{"compound": "Ni3Mg intermetallic", "space_group": "I4/mmm, no. 139", "system": "keeping the Pd3Mg lattice", "method": "DFT (LDA)", "remark": "doubtful: the average over energy may be far from the value at the Fermi level itself, and can even change the other way", "density of states within about 0.2 eV of the Fermi energy [states/eV per atom]": 1.560}
{"compound": "MoZr5N5 (molybdenum zirconium nitride)", "space_group": "C2/m, no. 12", "system": "keeping the HfZr5N5 lattice", "method": "MS-B86bl", "density of states within about 0.4 eV of the Fermi energy [states/eV per atom]": 0.506}
{"compound": "Cl4H2Si2", "space_group": "P21/c, no. 14", "system": "under 6 GPa", "method": "rVV10", "remark": "without LO-TO splitting", "highest phonon wavenumber at q = 0 (without LO–TO splitting) [cm⁻¹]": 2312}
{"compound": "Ag3AuTe2 (silver gold telluride)", "space_group": "I4132, no. 214", "method": "SevenNet-0 (machine-learned potential)", "volume [Å³ per atom]": 24.5, "measured": "volume = 23.30 Å³/atom (diffraction)"}
{"compound": "Ba2Zn2Ge (barium zinc germanide)", "space_group": "C2/c, no. 15", "method": "hybrid DFT (HSE06)", "computed band-gap energy [eV]": 0.00}
{"compound": "C12H4F4Cl2O2", "space_group": "P-1, no. 2", "method": "HISS", "computed band-gap energy [eV]": 2.79}
{"compound": "TiMnPd6 intermetallic", "space_group": "P4/mmm, no. 123", "method": "DFT-PBEsol", "lowest zone-center optical phonon frequency (negative if imaginary) [cm⁻¹]": 106.0}
{"compound": "scheelite-type O4RbRe", "system": "(100) in-plane biaxial strain of +3%, no out-of-plane cell relaxation", "method": "DFT (r2SCAN)", "lowest zone-center optical phonon frequency (negative if imaginary) [cm⁻¹]": 40.18, "one-third of the trace of the high-frequency dielectric tensor": 2.459, "n_avg (long-wavelength limit, mean over directions)": 1.568}
{"compound": "Ti3Fe4Ga intermetallic", "space_group": "P4/mmm, no. 123", "system": "(001) biaxial strain, ε = +4.5%", "method": "DFT-PBEsol", "remark": "doubtful: two programs disagree under PBEsol", "n(589 nm)": 4.613, "extinction coefficient k at 589 nm": 3.718, "extinction coefficient k at 193 nm": 2.228}
{"compound": "Sc8Fe3RuPd4 intermetallic", "space_group": "I4/mmm, no. 139", "method": "DFT (r2SCAN)", "lattice parameter a [Å]": 6.429, "unit-cell edge length c [Å]": 12.80, "density [g/cc]": 6.617, "average nearest-neighbor distance ⟨d_NN⟩ [Å]": 2.740, "min. Sc–1NN distance [Å]": 2.703, "first-shell Sc bond distance (max.) [Å]": 3.413}
{"compound": "Na2WBr6 (sodium tungsten bromide)", "space_group": "Fm-3m, no. 225", "method": "BEEF-vdW", "remark": "without LO-TO splitting", "highest phonon wavenumber at q = 0 (without LO–TO splitting) [cm⁻¹]": 213}
{"compound": "Ga4S2Se3Te", "space_group": "Pm", "method": "HSE06+D3(BJ)", "density of states within about 0.2 eV of the Fermi energy [states/eV per atom]": 0.079}